Calculated properties

## Co₃MnGe₂ in #164
phonons alone in PBEsol, with the spins held in order, at 300 K results
phonon-limited resistivity at 300 K: 19.49 μΩ cm

## Zr8C3O2 in R-3m, spin-orbit: if heavy
phonons alone in r2SCAN, at 300 K results
phonon-limited resistivity at 300 K: 28.53 μΩ cm
mean free path of electrons at 300 K in r2SCAN, with any correction for spin-orbit coupling: 6.4 nm

## Ir₂Mn in #71
phonons alone in PBEsol, with the spins held in order, at 300 K results
phonon-limited resistivity at 300 K: 18.12 μΩ cm
phonon-limited mean free path of electrons at 300 K: 5.1 nm

## NiPr₂ in #12, spin-orbit: if heavy
phonons alone in r2SCAN, at 300 K results
phonon-limited resistivity at 300 K: 153.99 μΩ cm
mean free path of electrons at 300 K in r2SCAN, with any correction for spin-orbit coupling: 1.6 nm

## MnCo₂Ge in #225
phonons alone in PBEsol, with the spins held in order, at 300 K results
phonon-limited resistivity at 300 K: 11.04 μΩ cm
phonon-limited mean free path of electrons at 300 K: 12.7 nm
observed: resistivity = 48 μΩ cm (L21 Heusler, 295 K, four-point contact)

## inverse Heusler Mn2RuSi in F-43m
phonons alone in PBEsol, with the spins held in order, at 300 K results
phonon-limited resistivity at 300 K: 26.19 μΩ cm

## Cu₂Y₂Ge₃ in #63, spin-orbit: if heavy
phonons alone in r2SCAN, at 300 K results
phonon-limited resistivity at 300 K: 57.58 μΩ cm
mean free path of electrons at 300 K in r2SCAN, with any correction for spin-orbit coupling: 4.5 nm

## Hf4AlP in P4/mcc, spin-orbit: if heavy
the Boltzmann equation for a metal (on r2SCAN's electron-phonon coupling, with PBEsol's spin-orbit correction) results
phonon-limited resistivity at 300 K: 36.16 μΩ cm
phonon-limited resistivity at 300 K along the best direction in r2SCAN, with any correction for spin-orbit coupling: 22.73 μΩ cm
ratio of the highest to the lowest resistivity by direction in r2SCAN, with any correction for spin-orbit coupling: 2.26
mean free path of electrons at 300 K in r2SCAN, with any correction for spin-orbit coupling: 7.3 nm
Drude lifetime of the electrons at 300 K in r2SCAN, with any correction for spin-orbit coupling: 13.4 fs
resistivity at 300 K of a square wire 8 nm wide in r2SCAN, with any correction for spin-orbit coupling: 31.2 μΩ cm